Calculated properties

crystal & space group & system & lab value & functional & result \\
\hline
cinnabar (HgS) & P3221 & - & volume = 23.55 Å³/atom (diffraction) & r2SCAN+D3(BJ) & average volume per atom 24.1 A^3/atom \\
monoclinic Mn1 S3 Se3 Sn2 & Cm & - & - & hybrid DFT (HSE06) & calculated band-gap energy 0.00 eV \\
orthorhombic Cd1 Ga1 Mg1 Ti1 & Pmmm & -1% (010) biaxial strain & - & LAK & density of states within about 0.2 eV of the Fermi energy 0.443 states/eV per atom; mean Fermi velocity ⟨vF⟩ 4.589 10⁵ m/s \\
YPd2Zn & Pmma & - & - & PET-OMAD-S (machine-learned potential) & formation energy from the elements -0.68 eV/atom \\